Computed values

IrSbSe4 [C2/m]
functional: HSE06
calculated band gap: 0.3 eV

C2H6TeSBr4 [P-1]
functional: r2SCAN+rVV10
bulk modulus: 11 GPa

ilmenite-type CuO3V [R-3]
functional: r2SCAN+U
formation energy: -1.8 eV per atom

Br8MgRb6 [Fm-3m]
functional: r2SCAN
magnetic moment: 0.0 μB per atom

Zn2As2O7 (zinc pyroarsenate) [C2/m]
functional: r2SCAN
volume: 12 Å³ per atom
observed: Zn2As2O7 (C2/c): volume 12.13 Å³/atom (240 K, diffraction)

Mg3NiO4 [Pm-3m], gap: HSE06, wavelength: 589, thickness: 500
functional: r2SCAN+U with independent particles and HSE06's gap, at 589 nm
refractive index at 589 nm, if that lies below the direct gap: 1.85
birefringence at 589 nm, if that lies below the direct gap: 0.000

ScO (scandium monoxide) [Pmmn]
functional: r2SCAN
calculated band gap: 0.0 eV

BrClSr [Pnma]
functional: r2SCAN+rVV10
shear modulus: 7 GPa
Young's modulus: 20 GPa